Simulation summary

crystal & symmetry & system & theory & maximum atom-resolved spin moment [Bohr magnetons] & lab value \\
\hline
monoclinic Li2MnO3 & - & uniaxial strain ∥ [010]: +1.6%, transverse dimensions constant & PBE+U & 2.932 & unstrained Li2MnO3 (C2/m): ordered moment 2.345 μB (for Mn, 6 K, neutron powder diffraction) \\
GdZnTl & #194 & +1.6% equibiaxial strain in (0001), other strain components zero & PBE+U & 7.271 & - \\